Computed values

Task: estimate the r²SCAN result for ordered Zn0.5Cd0.5N6 (P1) (remark: doubtful).
Answer: formation energy 0.44 eV per atom

Q: What does PET-OMat-S+D3(BJ) (machine-learned potential) give for chalcopyrite zinc tin diphosphide (-1% biaxial strain in the (001) plane)?
A: The volume is 22.1 Å³ per atom.

Q: What does HSE06 give for InGaAs2O8 (P-1)?
A: The volume is 10.1 Å³ per atom.

Q: What does HISS give for Ba3La (P-6m2)?
A: The density of states within about 0.2 eV of the Fermi level is 1.405 states/eV per atom and the mean Fermi velocity is 1.913 10⁵ m/s.

Task: estimate the PBEsol+DMFT result for VCuGa2 (P4/mmm).
Answer: largest lasting moment of a d shell in the paramagnet 0.281 μB, largest instantaneous moment of a d shell 1.914 μB and mass enhancement of the quasiparticles 1.301

Task: estimate the QSGW result for AsPO4 (Cmcm).
Answer: calculated smallest direct gap 7.620 eV

Task: estimate the HISS result for SrMn2P2 (P-3m1) (remark: doubtful: it relaxed to a cell whose proportions differ from the given one's by over 8%).
Answer: net magnetic moment 2.00 μB per atom

Q: What does HSE06 give for CdZnSi2Sb2P2 (C2)?
A: The mean distance from P to its 4 nearest neighbours is 2.420 Å and the mean distance from Sb to its 4 nearest neighbours is 2.614 Å.

Q: What does r²SCAN give for CaY2Pt3 (P4/mmm)?
A: The density is 10.50 g/cm³, the mean distance to the nearest neighbour is 2.972 Å, the lattice constant a is 3.477 Å, the lattice constant c is 10.51 Å and the mean distance from the Y site to its 8 nearest neighbours is 2.975 Å.

Task: estimate the BLYP result for Sr2PdCuAs2 (P-6m2).
Answer: volume 24.8 Å³ per atom

Q: What does r²SCAN give for YIn (Pm-3m) (on the lattice of YAg)?
A: The resistivity at 300 K is 27.7 μΩ cm.

Q: What does PBEsol on HSE06 bands + SOC give for antiperovskite Mg3NSb?
A: The electron mobility at 300 K (mean over directions) is 425.4 cm²/(V s) and the hole mobility at 300 K (mean over directions) is 226.7 cm²/(V s).

Q: What does HSE06 give for Mo2Co2PtNi (P4/mmm)?
A: The volume is 12.8 Å³ per atom.

Q: What does HSE06 give for NiCuIn (Imma)?
A: The calculated band gap is 0.00 eV.

Task: estimate the SevenNet-0 (machine-learned potential) result for Ca2Pd (I4/mmm).
Answer: lowest optical phonon at the zone centre (negative if imaginary) 90.03 cm⁻¹

Task: estimate the r²SCAN result for LaCoH6 (R-3m) (-1% biaxial strain in the (0001) plane).
Answer: strain normal to the (0001) plane 0.639 %

Task: estimate the HSE12 result for Cu7Sn (Fm-3m) (remark: without LO-TO splitting).
Answer: highest zone-center phonon frequency 240 cm⁻¹

Q: What does HSE06 give for HfZn7 (Fm-3m)?
A: The lowest optical phonon at the zone centre (negative if imaginary) is 34.30 cm⁻¹.

Q: What does PBEsol+D3(BJ) give for AgHg2InSe4 (I-42m)?
A: The calculated band gap is 0.00 eV.

Q: What does PET-OMat-S (machine-learned potential) give for Sc6Si2GeSe3 (C2/m)?
A: The volume is 20.8 Å³ per atom.

Q: What does r²SCAN give for ordered Mg0.5Zn0.5Se (P-4m2) (+1.5% biaxial strain in the (001) plane)?
A: The strain normal to the (001) plane is -1.839 %.

Task: estimate the rev-vdW-DF2 result for silver metaborate (C2/m).
Answer: hole mass (harmonic mean over directions) 1.969 m_e

Task: estimate the r2SCAN+rVV10 result for HfPtCuIn (F-43m).
Answer: density of states within about 0.2 eV of the Fermi level 0.334 states/eV per atom and mean Fermi velocity 4.890 10⁵ m/s

Task: estimate the HSE06+BSE result for Ca4GeS5 (I4) (at 2 GPa).
Answer: refractive index at 589 nm with excitons 2.744

Q: What does MACE-MPA-0 (machine-learned potential) give for NiAg3 (Pm-3m)?
A: The formation energy is 0.19 eV per atom.

Task: estimate the vdW-DF-cx result for Mg2Ga2O5 (R3m).
Answer: calculated band gap 2.53 eV

Q: What does rMS-RPBEl give for TaAu (P4/mmm)?
A: The volume is 17.1 Å³ per atom.

Task: estimate the HSE06 result for InSiO3 (P-31m).
Answer: volume 13.5 Å³ per atom

Q: What does HSE06 give for Sc2AlN3 (Pmmn)?
A: The calculated band gap is 1.45 eV.

Task: estimate the PBEsol+DMFT result for Ti2Mo2C3 (C2/m) (on the lattice of Ti2Cr2C3).
Answer: largest lasting moment of a d shell in the paramagnet 0.071 μB, largest instantaneous moment of a d shell 1.710 μB and mass enhancement of the quasiparticles 1.082

Q: What does optB86b-vdW give for Sn3O4 (P21/c)?
A: The calculated band gap is 2.12 eV.
Measurements on Sn3O4 (P21/c) find a band gap of 2.61 eV (nanostructure, diffuse reflectance).

Q: What does r²SCAN give for ullmannite-type IrBiS?
A: The lowest optical phonon at the zone centre (negative if imaginary) is 85.18 cm⁻¹, the mean electronic relative permittivity is 19.40, the long-wavelength refractive index (mean over directions) is 4.405 and the birefringence (extraordinary less ordinary index) is 0.000.